When Nb2WSi6 [C222] is calculated with MS1, the N(E) within ~0.4 eV of EF is 0.295 states/eV per atom. When a neutral O-site vacancy (site 7 of 8) in HfO8Ta2Ti [Cm, #8] (36-atom cell) is calculated with r2SCAN (remark: doubtful: the average over energy may be far from the value at the Fermi level itself, and can even change the other way), the N(E) within ~0.4 eV of EF is 0.239 states/eV per atom. We ran r2SCAN on Mg3Sn3TaZn3Zr2 [P-1, #2] and found that its N(E) within ~0.4 eV of EF is 0.411 states/eV per atom, its VRH shear modulus G is 56.95 GPa, its Young's modulus E in the Hill approximation is 141.6 GPa, its highest zone-center phonon frequency of the computed cell is 310.1 cm-1, its energy of mixing ΔE_mix (reference states: MgZrZnSn and MgTaZnSn, both in space group Pmmm) is 3.603 meV per atom and its Hill-averaged Poisson ratio is 0.243. When Cu2GeHgSe2Te2 [C2, #5] is calculated with r2SCAN, the N(E) within ~0.4 eV of EF is 0.117 states/eV per atom. We ran r2SCAN on a neutral Fe-site vacancy in Cu3Fe4O12Tm [Im-3, #204] (40-atom cell) and found that its N(E) within ~0.4 eV of EF is 0.400 states/eV per atom, its spin polarisation in the vicinity of the Fermi level is -47.59 %, its total spin magnetic moment of the cell is 23.38 μ_B and its highest spin magnetic moment among all atomic sites is 3.216 μ_B. We ran r2SCAN on Ge6Mn6Sc [P6/mmm, #191] and found that its N(E) within ~0.4 eV of EF is 0.392 states/eV per atom, its spin polarisation in the vicinity of the Fermi level is -17.08 % and its highest spin magnetic moment among all atomic sites is 2.439 μ_B. Measurements on it find an ordered moment of 2.12 μB (for Mn, 1.5 K, neutron powder diffraction). When a neutral Ga-on-Ti antisite (next to 2 Ga, 4 Ir and 8 Ti) in Ti5IrGa2 [I4/mmm] (32-atom cell) is calculated with MGGAC, the N(E) within ~0.4 eV of EF is 0.764 states/eV per atom. We ran SCAN on AlGaPt6 [I-42m, #121] and found that its N(E) within ~0.4 eV of EF is 0.467 states/eV per atom. We ran SOGGA on an Al-on-Pt substitution in PdPt2Y [P4/mmm, #123] (1 in 16) and found that its N(E) within ~0.4 eV of EF is 0.503 states/eV per atom. When a W-on-Ca substitution in infinite-layer CaCuO2 (25% W) is calculated with LDA (VWN), the N(E) within ~0.4 eV of EF is 0.410 states/eV per atom. We ran HSE06 on a Ga-on-Fe substitution (15-fold site) in η-Fe5Si3 (1 in 20) and found that its N(E) within ~0.4 eV of EF is 0.222 states/eV per atom, its spin polarisation in the vicinity of the Fermi level is -24.01 % and its highest spin magnetic moment among all atomic sites is 2.740 μ_B. We ran AM05 on a neutral Co-on-Ta antisite in TaIrCoAl [P4mm] (32-atom cell) and found that its N(E) within ~0.4 eV of EF is 0.639 states/eV per atom.